With r2SCAN, we obtain for CoRuAg (I4mm) a density of 10.56 g/cm³, a mean distance to the nearest neighbour of 2.551 Å, a lattice constant a of 2.719 Å, a lattice constant c of 11.40 Å and a mean distance from the Ru site to its 12 nearest neighbours of 2.695 Å.

Calculations on SrZn (R-3m) with PBEsol yield a computed band gap of 0.00 eV.

With PBEsol, we obtain for Ca2IrPdZn (Cm) a volume of 20.1 Å³ per atom.

With PET-OMat-S (machine-learned potential), we obtain for AgPdSn (Imm2) a bulk modulus of 92 GPa.

With PET-OMat-S (machine-learned potential), we obtain for Hf4SnPbAs6 (I-42m) a lowest optical phonon at the zone centre (negative if imaginary) of 53.48 cm⁻¹.

With HSE06, we obtain for Nb3Ru (Fm-3m) a lowest optical phonon at the zone centre (negative if imaginary) of 198.0 cm⁻¹.

Calculations on NbW (Cmmm) (at 5 GPa) with PBEsol yield a density of states within about 0.2 eV of the Fermi level of 0.579 states/eV per atom, a mean Fermi velocity of 8.004 10⁵ m/s, a Drude plasma energy (mean over directions) of 8.347 eV and a resistivity times mean free path, ρλ (mean over directions) of 6.592 10⁻¹⁶ Ω m².

Calculations on MgSnTe2 (R-3m) (at 2 GPa) with HSE06 yield a volume of 28.1 Å³ per atom.

Calculations on ordered Mg0.5Zn0.5O (C2/m) (at 2.5 GPa) with HSEsol yield a computed smallest direct gap of 4.263 eV. Experimentally, Mg0.5Zn0.5O (alloy, P63mc) has a band gap of 4.5 eV (film).

Calculations on B2AsN (P-4m2) with r2SCAN yield an energy of mixing from BN and BAs in the F-43m structure of 758.8 meV/atom.

Calculations on Ti3Mo2Si3C8 (P3m1) with LDA (remark: doubtful: it includes the strain energy of another functional's geometry) yield a formation energy of 0.11 eV per atom.

Calculations on Pb3Ta2O8 (R-3m) with r2SCAN (remark: without LO-TO splitting) yield a highest zone-center phonon frequency of 889 cm⁻¹.